First-principles data

Calculations on tetragonal FeCa2O3Cl (P4/nmm, #129) with r2SCAN+U+rVV10 yield a theoretical least direct gap of 2.84 eV. Experimentally, it has a band gap of 2.19 eV (ellipsometry). With HSE, we obtain for Rb3LuBr6 (P21/c) a theoretical least direct gap of 5.83 eV. With r²SCAN, we obtain for monoclinic Gd4K6O9 (C2/m, #12) a theoretical least direct gap of 2.42 eV. Calculations on monoclinic Ca5S3Cl4 (C2/m, #12) with HSE yield a theoretical least direct gap of 4.51 eV. With HSE06+D3, we obtain for chalcopyrite-type ZnGeP2 a theoretical least direct gap of 1.97 eV, a density of 4.28 g/cm³ and an energy above competing phases of -50 meV/atom. In the lab, it shows a smallest direct gap of 2.37 eV (chalcopyrite, 298 K) and a density of 4.152 g/cm³ (chalcopyrite, X-ray). With r²SCAN, we obtain for orthorhombic VSrKO4 (Pnma, #62) a theoretical least direct gap of 4.28 eV. With r²SCAN, we obtain for rhombohedral SnTiO3 (R3m, #160) a theoretical least direct gap of 2.03 eV. With HSE, we obtain for Be2Al2SnO7 (R32) a theoretical least direct gap of 4.62 eV. Calculations on trigonal Cd2PbF6 (P-31m, #162) with HSE yield a theoretical least direct gap of 5.26 eV. With HSE, we obtain for monoclinic Zn2K6O5 (C2/m, #12) a theoretical least direct gap of 2.99 eV. With HSE, we obtain for rhombohedral TiZnSb2O6 (R3, #146) a theoretical least direct gap of 3.93 eV. Calculations on LiAlS2 (F-43m) with HSE yield a theoretical least direct gap of 1.21 eV.